InP; HSE06; calculated energy gap 1.47 eV [expt.: band gap 1.35 eV (300 K)]
ordered Hf₀.₅Ti₀.₅O₂ [I4₁/amd]; PBE; calculated energy gap 3.60 eV [expt.: Hf0.5Ti0.5O2 (orthorhombic, Pbcn): optical gap 3.42 eV (film, annealed, indirect allowed transition, XPS Hf:Ti 0.38:0.62, optical absorption)]
Ta₂VN₃ [P-6]; PBEsol; ρλ product along [001] 33.73 10⁻¹⁶ Ω m²; Hill-averaged Poisson ratio 0.255; longitudinal sound velocity vl (polycrystalline) 6.737 km s⁻¹; shear sound speed (polycrystalline) 3.864 km s⁻¹; Debye temperature derived from elastic moduli 583.7 K
ZnTe, uniaxial strain ε = +3% along [111]; PW91; calculated energy gap 1.11 eV [expt.: unstrained ZnTe (F-43m): band gap 2.26 eV]
AlB2N2P [P3m1]; BLYP; ΔEf -0.78 eV/atom
dolomite (CaMgC₂O₆), (0001)-plane biaxial strain: -3%; PET-OMat-S (machine-learned potential); direction-averaged lattice contribution to the thermal conductivity at room temperature 6.372 W m⁻¹ K⁻¹; 300 K lattice thermal conductivity (LTC) transverse to the c axis 6.755 W m⁻¹ K⁻¹; κL along the c axis at room temperature 5.606 W m⁻¹ K⁻¹; average lattice thermal conductivity of the isotopically pure crystal at room temperature 6.411 W m⁻¹ K⁻¹ [expt.: unstrained CaMgC2O6 (dolomite, R-3): thermal conductivity 5.5 W/(m K) (polycrystal, 298 K), thermal conductivity 4.7 W/(m K) (single crystal, in the basal plane, 298 K), thermal conductivity 4.3 W/(m K) (single crystal, along c, 298 K)]
antifluorite Li₂Se, pressure: 6 GPa; GW (G0W0 from PBEsol); calculated energy gap 4.21 eV
ordered Ga₀.₅Al₁.₅NAs [P-4m2]; PBE0@PBE; calculated energy gap 2.00 eV
TiW₂ [I4/mmm]; PET-OMat-S (machine-learned potential); mean atomic volume 16.2 Å3/atom
AlSb [F-43m]; PBEsol on HSE06 bands+SOC; isotropic average of the electron mobility at room temperature 345.4 cm2/V·s; directionally averaged hole mobility at room temperature 468.1 cm2/V·s [expt.: electron mobility 200 cm²/(V s) (ZnS type), hole mobility 450 cm²/(V s) (8.9e+14 carriers per cm³, 295 K, Hall mobility, room-temperature Hall measurement)]
LiBC [P6₃/mmc]; PBEsol; direction-averaged lattice contribution to the thermal conductivity at room temperature 89.30 W m⁻¹ K⁻¹; 300 K lattice thermal conductivity (LTC) transverse to the c axis 122.2 W m⁻¹ K⁻¹; average lattice thermal conductivity of the isotopically pure crystal at room temperature 100.3 W m⁻¹ K⁻¹
zinc-blende CdS [F-43m]; PBEsol+D3; reciprocal of the direction-averaged inverse hole effective mass 0.296 m_0 [expt.: CdS (P63mc): hole mass 0.8 m_e (density-of-states)]
antifluorite K₂Se; HSE06@PBE; calculated minimum vertical band gap 3.153 eV
matlockite-type CaFCl, pressure: 6 GPa; PBE; calculated minimum vertical band gap 5.567 eV
epsilon-ZrH₂ [I4/mmm]; PET-MAD-S 1.6 (machine-learned potential) (remark: doubtful: it relaxed to a cell whose proportions differ from the given one's by over 8%); mean atomic volume 9.4 Å3/atom [expt.: volume 9.25 Å³/atom (diffraction)]
LiN₃ [R-3m]; AM05; mean atomic volume 11.4 Å3/atom